Simulation summary

When ordered Hf0.25Zr0.75 (P63/mmc) (-1.6% (0001) biaxial strain) is calculated with PBEsol (remark: doubtful), the strain energy per atom is 6.149 meV/atom.
We ran PBEsol0 on AlSb and found that its computed lowest direct band-gap energy E_dir is 2.629 eV. Measurements on it find a smallest direct gap of 2.22 eV (300 K, optical).
We ran MACE-MPA-0 (machine-learned potential) on Mg2SiO4 (Fd-3m) and found that its cell volume per atom is 9.8 Å3/atom. Measurements on Mg2SiO4 (Fd-3m) find a volume of 9.36 Å³/atom (diffraction).
We ran SevenNet-0 (machine-learned potential) on W2SO9 (Cmmm) (remark: without LO-TO splitting) and found that its maximum zone-center phonon frequency (no LO-TO splitting) is 947 1/cm.
When Co2BeGa (Fm-3m) is calculated with MACE-MPA-0 (machine-learned potential), the cell volume per atom is 10.4 Å3/atom.
We ran revTPSS on a sheet of ZrSSe and found that its CBM depth below vacuum is 5.21 eV.
When CdSnO3 (C2/m) (-3% (001) biaxial strain) is calculated with PBEsol, the average electron effective mass is 0.17 m_e.
We ran MACE-MPA-0 (machine-learned potential) on Hf3Pt (P63/mmc) and found that its cell volume per atom is 19.9 Å3/atom.
When VReO3F2 (Cmcm) is calculated with PBE+U, the formation energy from the elements is -2.37 eV atom⁻¹.
We ran LDA on Cs2In2Br3F3 (R3m) and found that its cell volume per atom is 25.9 Å3/atom.
We ran PBE on Na3Er3NiAs4 (P63mc) and found that its cell volume per atom is 22.4 Å3/atom.
When ordered Sc0.8In0.2N (R-3m) (+2.4% (0001) biaxial strain) is calculated with PET-MAD-S 1.6+D3(BJ) (machine-learned potential), the cell volume per atom is 11.8 Å3/atom.